Computed values

crystal	symmetry	system	method	remark	result	measured
bismuth oxyselenide (Bi₂O₂Se)	I4/mmm	-	r²SCAN	-	frequency of the most intense Raman mode 64 cm-1; area fraction of the most intense Raman line in per cent 73; absolute Raman scattering efficiency of the strongest line 7300 ×10⁻⁹ per cm per sr; total Raman scattering efficiency S 10000 ×10⁻⁹ per cm per sr; average high-frequency dielectric constant ε∞ 10.96	electronic permittivity = 13.3 (single crystal, in the basal plane, infrared reflectivity fit)
MgAs₂O₄	P4₂/mbc	-	r²SCAN	-	vibrational free energy F_vib at T = 50 K 68 meV/atom; vibrational free energy F_vib at T = 100 K 67 meV/atom; vibrational free energy F_vib at T = 200 K 57 meV/atom; vibrational free energy F_vib at T = 298 K 41 meV/atom; vibrational free energy F_vib at T = 600 K -45 meV/atom; vibrational free energy F_vib at T = 1000 K -214 meV/atom	-
Mg₃In₂F₈	C2/m	-	r2SCAN+rVV10	without LO-TO splitting	highest phonon wavenumber at q = 0 (without LO–TO splitting) 512 cm-1	-
ordered AgTe₀.₅Se₀.₅	Cm	-	r2SCAN + spin-orbit coupling	The undoped crystal's own electrons and holes change the coefficient by 10 μV/K or more up to 10²¹ per cm³ at 300 K, up to 10²¹ at 600 K and up to 10²¹ at 900 K, and the second set's often at heavier doping and lower temperature too. Those values, of which some even have their sign reversed, hang on the overlap, and on giving electrons and holes the same relaxation time. r2SCAN can close a real gap. HSE06 gives these bands no gap	S (undoped, highest-σ direction, 300 K) -26 μV K⁻¹; S (undoped, highest-σ direction, 600 K) -51 μV K⁻¹; S (undoped, highest-σ direction, 900 K) -72 μV K⁻¹; undoped Seebeck coefficient along the second-best conducting direction at 300 K 12 μV K⁻¹; undoped Seebeck coefficient along the second-best conducting direction at 600 K 24 μV K⁻¹; undoped Seebeck coefficient along the second-best conducting direction at 900 K 37 μV K⁻¹	-
La₃MnGaSe₇	P6₃	-	r2SCAN+rVV10	without LO-TO splitting	highest phonon wavenumber at q = 0 (without LO–TO splitting) 269 cm-1	-
ordered GeTe₀.₅Se₀.₅	Pmc2₁	hole carriers	HSE06 + spin-orbit coupling	-	thermopower at 600 K for a doping level of 1e+18 cm⁻³ 256 μV K⁻¹; thermopower at 600 K for a doping level of 1e+19 cm⁻³ 386 μV K⁻¹; thermopower at 600 K for a doping level of 1e+20 cm⁻³ 217 μV K⁻¹; thermopower at 600 K for a doping level of 1e+21 cm⁻³ 78 μV K⁻¹	-
SrCa₂Ti₂O₇	I4/mmm	-	r²SCAN	-	ion-clamped dielectric constant 4.94; refractive index (RI) 2.22; double refraction 0.016; R (below Eg) 0.144; high-frequency polarizability α∞ 19.9 Å³ per formula unit; highest infrared-active longitudinal optical mode frequency 791 cm-1	-
cubic titanium disulfide	Fd3̄m	negative charge carriers (e⁻)	r2SCAN + spin-orbit coupling	The undoped crystal's own electrons and holes change the coefficient by 10 μV/K or more up to 10¹⁹ per cm³ at 300 K, up to 10²⁰ at 600 K and up to 10²⁰ at 900 K, and the second set's often at heavier doping and lower temperature too. Those values, of which some even have their sign reversed, hang on the gap, and on giving electrons and holes the same relaxation time. r2SCAN usually makes a gap too narrow. HSE06 gives these bands a gap of 0.23 eV	thermopower at 900 K for a doping level of 1e+18 cm⁻³ 11 μV K⁻¹; thermopower at 900 K for a doping level of 1e+19 cm⁻³ 5 μV K⁻¹; thermopower at 900 K for a doping level of 1e+20 cm⁻³ -50 μV K⁻¹; thermopower at 900 K for a doping level of 1e+21 cm⁻³ -98 μV K⁻¹	-
Bi₂Cu₂O₂TeSe	P4mm	-	r²SCAN	signs depend on the cell's orientation	piezoelectric modulus e15 0.22 C/m2; piezoelectric modulus e31 0.43 C/m2; piezoelectric modulus e33 0.78 C/m2	-
CaCu6O8	Fm-3m	-	r²SCAN	-	magnetization M 0.13 μB per atom	-
AgHg₂AlSe₄	I4̄2m	negative charge carriers (e⁻)	r2SCAN + spin-orbit coupling	The undoped crystal's own electrons and holes change the coefficient by 10 μV/K or more up to 10¹⁸ per cm³ at 600 K and up to 10¹⁸ at 900 K, and the second set's often at heavier doping and lower temperature too. Those values hang on the gap, and on giving electrons and holes the same relaxation time. r2SCAN usually makes a gap too narrow. HSE06 gives these bands a gap of 0.93 eV	thermopower at 600 K for a doping level of 1e+18 cm⁻³ -237 μV K⁻¹; thermopower at 600 K for a doping level of 1e+19 cm⁻³ -105 μV K⁻¹	-
magnesium cyanamide (MgCN₂)	P6₃/mmc	negative charge carriers (e⁻)	HSE06 + spin-orbit coupling	-	highest power factor normalised by the relaxation time at 300 K 15 ×10¹⁰ W/(m K² s); highest power factor normalised by the relaxation time at 600 K 46 ×10¹⁰ W/(m K² s); highest power factor normalised by the relaxation time at 900 K 84 ×10¹⁰ W/(m K² s)	-
V₃B₄	Immm	-	r²SCAN	-	bulk resistivity at room temperature 10.0 μΩ-cm	-
BiAsSe	Pnma	at 600 K	r2SCAN+rVV10	-	median vg (heat carriers, highest-κ direction) 1.4 km/s; median relaxation time of heat-carrying phonons along the highest-κ direction 4.4 ps	-
Ta₃AlC₂	P6₃/mmc	-	r²SCAN	-	electron–phonon mass-enhancement parameter λ 0.08; percentage of the electron-phonon coupling constant λ from the three lowest branches 21 %; superconducting Tc 0.00 K; anisotropic superconducting transition temperature 0.00 K; γ (with electron-phonon mass enhancement) 0.97 mJ/(K² mol of formula units); total DOS at the Fermi level (both spins) 0.06 per eV per atom	-
Y₄C₇	P2₁/c	-	r²SCAN	-	one-dimensional r.m.s. amplitude of vibration of yttrium atoms at 0 K 0.037 Å; one-dimensional r.m.s. amplitude of vibration of carbon atoms at 0 K 0.058 Å	-